BaAg2SnS4 (001) (space group I222), 8.3 Å thick / PBE / surface energy 0.20 J/m2
Mg3Se2S (010) (space group Cmc21), 3.6 Å thick / PBEsol / surface energy 0.42 J/m2
MgZnO2 (space group Pm), substitutional nitrogen on the oxygen site (site 3 of 6), on 1 of 12 sublattice sites / r2SCAN / net spin moment of the cell 1 μB / largest spin moment on one atom 0.391 μB
InAs (space group I-4m2), substitutional sulfur on the arsenic site, doped at 1 in 16, biaxially strained by -3% in the (001) plane / PBEsol / lattice constant a 4.175 Å / lattice constant c 6.314 Å / mean distance from the doped site to its 4 nearest neighbours 2.627 Å / change in volume per atom 0.390 %
Sr2PdO3 (010) (space group Immm), 7.9 Å thick / r2SCAN / calculated smallest direct gap 0.370 eV
zinc-blende GaAs (space group F-43m), (110) surface, 10.1 Å film / PET-OMat-S (machine-learned potential) / surface energy 0.55 J/m2; vs measured: surface energy = 0.76 J/m² (single crystal, (110) face, double cantilever beam)
Ni3Sn2S2 (space group R-3m) / AM05 (remark: doubtful) / density of states within about 0.4 eV of the Fermi level 0.476 states/eV per atom
NbTi3O8 (space group Cmmm) / r2SCAN / lattice constant a 6.569 Å / lattice constant b 6.619 Å / lattice constant c 5.973 Å
InGaS2 (space group P-6m2) / optB86b-vdW (remark: doubtful: it includes the strain energy of another functional's geometry) / formation energy -0.66 eV/atom
NiHgAl4 (space group R-3m) / LDA (remark: doubtful: it includes the strain energy of another functional's geometry) / formation energy -0.33 eV/atom
MgSn3O4 (space group P21/m) / WC / mean electron effective mass 0.33 m_e
ZrAl3 (space group Fmmm) / PBEsol (remark: doubtful: it relaxed to a cell whose proportions differ from the given one's by over 8%) / volume 17.1 Å³/atom; vs measured: ZrAl3 (I4/mmm): volume = 17.26 Å³/atom (diffraction)
MgAl (11-20) (space group R-3m), 9.1 Å thick / PBE / mean distance to the nearest neighbour 2.887 Å / distance between the film's outermost nuclei 7.650 Å / shortest distance between two atoms 2.800 Å
LuScTaNbO8 (space group P2) / SevenNet-0 (machine-learned potential) / bulk modulus 152 GPa
CdHgZnTe3 (space group P3m1), (11-20) surface, 6.7 Å film / HSEsol / ionization energy 5.64 eV
CoCu (10-10) (space group P63/mmc), 6.4 Å thick / PBEsol / density of states within about 0.2 eV of the Fermi level 0.951 states/eV per atom / spin polarisation near the Fermi level -65.24 % / largest spin moment on one atom 1.725 μB
Ta2O5 (space group Cmmm), substitutional nitrogen on the oxygen site (site 3 of 3), 20% N-doped, under +0.8% (001) epitaxial strain / PBEsol / lattice constant a 3.870 Å / lattice constant b 13.11 Å / lattice constant c 3.885 Å / mean distance from the doped site to its 2 nearest neighbours 1.920 Å / change in volume per atom 0.747 %
YSc2N3 (space group P-3m1) / PW91 / density of states within about 0.2 eV of the Fermi level 0.023 states/eV per atom
InAlO3 (space group Cc) / PBEsol / elastic Debye temperature 413.7 K
Cu4Zn (space group I4/m) / AM05 / density of states within about 0.4 eV of the Fermi level 0.299 states/eV per atom
AuCu3Sn4 (space group Cmce) / PW91 (remark: doubtful: it includes the strain energy of another functional's geometry) / formation energy 0.04 eV/atom
Ga2S3 (11-20) (space group R-3), 6.2 Å thick / r2SCAN (remark: doubtful: the cells may differ in a second way, such as a distortion that only some of them made, so their differences needn't come from the stated change) / electron affinity 4.06 eV
TaTe2 (space group P63/mmc), nanosheet, N = 2 layers / PBE+D3(BJ) / mean distance to the nearest neighbour 2.785 Å / height between the outermost atoms 10.31 Å / mean spacing of the layers 6.608 Å
WN (space group P63mc), (10-10) surface, 5.0 Å film / PW91 / work function 4.94 eV; vs measured: WN (phase not stated): work function = 5 eV (capacitor top electrode material)
MoSi2-type FeAl2 (100), 7.4 Å thick / r2SCAN+rVV10 (remark: doubtful) / work function 4.24 eV
In3GaP2As2 (010) (space group Cm), 10.4 Å thick / PBE / electron affinity 4.14 eV
In3Al3SbP2As3 (space group P31m) / PBE / hole mass (harmonic mean over directions) 0.141 m_e / shear modulus (Hill average) 31.03 GPa / Young's modulus (Hill average) 79.03 GPa / highest zone-centre vibration of the computed cell 375.9 cm⁻¹ / energy of mixing from InAlPAs and InAlSbAs in the P3m1 structure -7.927 meV/atom / Poisson's ratio (Hill average) 0.274
tetragonal WO3 (space group P4/nmm), substitutional fluorine on the oxygen site (next to 1 W), doped at 1 in 24, biaxially strained by -0.8% in the (001) plane / LDA / lattice constant a 5.263 Å / lattice constant c 3.888 Å / mean distance from the doped site to its nearest neighbour 1.970 Å / change in volume per atom -0.347 %
NaLiBa2Pd2H6 (space group P-3m1) / MACE-MPA-0 (machine-learned potential) / volume 15.5 Å³/atom
Y2InN3 (space group I4/mmm), neutral N vacancy (next to 4 In and 2 Y), 30-atom cell / LDA / calculated gap between filled and empty levels 0.000 eV
alpha-Zr (space group P63/mmc), neutral H interstitial, 36-atom cell / TPSS / density of states within about 0.4 eV of the Fermi level 1.100 states/eV per atom
Mg (space group R-3m), neutral lattice vacancy (site 2 of 2), 27-atom cell, chemical potentials of the pure elements / MACE-MPA-0 (machine-learned potential) / formation energy 0.82 eV